Computed values

At the HSE level, stannite Cu2HgGeTe4 shows a calculated electronic band gap of 0.41 eV.
At the r²SCAN0 level, Cs2Ge2O3 (R-3m, No. 166) (using the Cs2Sn2O3 cell parameters) shows a calculated electronic band gap of 2.11 eV.
According to HSE12s, GeSiC (P-3m1, No. 164) has a volume per atom of 14.6 A^3/atom.
At the r²SCAN+D3(BJ)-ATM level, Ca2CdO3 (Immm) shows a lowest optical-branch frequency at the BZ center (negative for an imaginary mode) of -194.3 1/cm, an orientationally averaged electronic relative permittivity ε_r,∞ of 4.362 and a long-wavelength refractive index n_∞ averaged over polarisation directions of 2.089.
According to GGA-PBEsol, Ca2MgGa3 (R-3m, No. 166) has a density of states N(E) averaged over approximately E_F ± 0.2 eV of 0.465 states/eV per atom, an unscreened plasma energy averaged over polarisation directions of 6.131 eV, a free-carrier plasma energy in the ab plane of 6.748 eV, a Drude plasma energy ħω_p along the c axis of 4.656 eV, a ρ × λ (directional average) of 11.32 10⁻¹⁶ Ω m² and a ρ_0λ within the basal plane of 9.969 10⁻¹⁶ Ω m².
At the GW (G₀W₀@r²SCAN) level, ZnO (F-43m, No. 216) (+2.4% uniaxial deformation along [001]) shows a calculated electronic band gap of 2.27 eV. In the lab, unstrained ZnO (zinc blende, F-43m) shows a band gap of 3.27 eV.
According to GGA-PBEsol, NiAuIn (Imma) has a formation enthalpy of -0.14 eV per atom.
At the LDA (VWN) level, La3YAl8 (P3m1, No. 156) shows a density of states N(E) averaged over approximately E_F ± 0.4 eV of 0.620 states/eV per atom.
According to r²SCAN, Ta3Nb3As3Sb2P (C2, No. 5) (at a pressure of 6 GPa) has a volume per atom of 17.8 A^3/atom.
At the optPBE-vdW level, Sb4Se3 (R-3m, No. 166) (+1% uniaxial deformation along [1-100]) (remark: without LO-TO splitting) shows a highest optical phonon frequency at Γ of 185 1/cm.
At the LDA level, Mn2B (I4/mcm) shows a volume per atom of 8.3 A^3/atom. In experiments on it, the volume is 9.29 Å³/atom (diffraction).
At the MS1 level, HfNb2C2 (Immm, No. 71) shows a volume per atom of 13.8 A^3/atom.